- Ga3Al2As3Sb2 (I-4m2), +1.5% uniaxial strain along [110]: PET-OMat-S (machine-learned potential) cell volume per atom 26.4 A^3/atom
- HgZnSe₂ (#156), ε_biax = +1.6% in the (0001) plane: PBE cell volume per atom 27.6 A^3/atom
- NiAg (Pm-3m): PBEsol cell volume per atom 13.5 A^3/atom
- simple cubic Sb: PBE cell volume per atom 30.8 A^3/atom [experiment: volume = 31.55 Å³/atom (diffraction)]
- Bi₃SbSeTe₅ (#6), -0.8% uniaxial deformation along [100]: PBE+D3(BJ) cell volume per atom 32.2 A^3/atom
- As₃N₅ (#44), ε_biax = -2.4% in the (100) plane: r2SCAN+rVV10 cell volume per atom 10.7 A^3/atom
- AgLaTa₂O₇ (#123): SevenNet-l3i5 (machine-learned potential) cell volume per atom 15.2 A^3/atom
- InGaS₂ (#123): r2SCAN+D3(BJ) cell volume per atom 19.9 A^3/atom
- FeMn₂CSn (#123), at a pressure of 8 GPa: r2SCAN (remark: doubtful) cell volume per atom 12.2 A^3/atom
- Hf2ZrTiN4 (Cm), -3% biaxial strain in the (010) plane: PBEsol cell volume per atom 10.6 A^3/atom
- Cu₂FeSiTe₄ (#42), ε_biax = -1.6% in the (001) plane: SevenNet-0 (machine-learned potential) cell volume per atom 26.6 A^3/atom
- α-Sn (#227): AM05 cell volume per atom 35.2 A^3/atom [experiment: volume = 34.19 Å³/atom (diffraction)]
- Li5AgO2S (P4/mmm), +0.75% uniaxial strain along [100]: MACE-MPA-0 (machine-learned potential) cell volume per atom 14.0 A^3/atom
- Pd₄Co₂Si₃ (#38), FM state: PBE cell volume per atom 13.3 A^3/atom
- wurtzite SiGe (#186): LDA cell volume per atom 20.6 A^3/atom
- La₂CdSi (#38): RPBE cell volume per atom 30.0 A^3/atom
- BeO (#136): Tersoff (force field) cell volume per atom 7.9 A^3/atom [experiment: volume = 6.97 Å³/atom (diffraction)]
- Ba₂SbNbO₆ (#123): PBE cell volume per atom 15.8 A^3/atom
- SnGe2Si3N8 (C2): PBEsol cell volume per atom 11.0 A^3/atom
- Pb2SbTaO6 (Fm-3m): SevenNet-l3i5 (machine-learned potential) cell volume per atom 15.3 A^3/atom
- CdHgSTe (#156), ε_biax = -1% in the (0001) plane: PBEsol cell volume per atom 29.3 A^3/atom
- TiMo₃Se₈ (#44): rev-vdW-DF2 cell volume per atom 20.7 A^3/atom
- Pb₂BiTaO₆ (#148), +1% uniaxial deformation along [11-20]: PBE cell volume per atom 15.6 A^3/atom
- CSi₁₁ (#156): r2SCAN+SOC cell volume per atom 18.6 A^3/atom
- SiO₂ (#15), ε_biax = -2.25% in the (001) plane: non-SCC DFTB (tight binding) cell volume per atom 13.3 A^3/atom [experiment: unstrained SiO2 (C2/c): volume = 17.22 Å³/atom (diffraction)]
- BaAl₂TiO₆ (#155): SevenNet-0+D3(BJ) (machine-learned potential) cell volume per atom 10.8 A^3/atom
- Zr₅CN₄ (#12), ε_biax = +2% in the (001) plane: PBEsol cell volume per atom 12.4 A^3/atom
- Ag₂NiSn (#216): PBEsol cell volume per atom 16.1 A^3/atom
- Bi₂STe₂ (#160): PBE+D3(BJ) cell volume per atom 30.4 A^3/atom [experiment: Bi2STe2 (R-3m): volume = 32.29 Å³/atom (diffraction)]
- NbSi₃C₂Ge₂ (#156): rev-vdW-DF2 cell volume per atom 15.0 A^3/atom
- NbRu₂Al (#225): RPBE cell volume per atom 15.0 A^3/atom [experiment: volume = 14.43 Å³/atom (diffraction)]
- Al₂AsSb (#115): PBEsol cell volume per atom 25.9 A^3/atom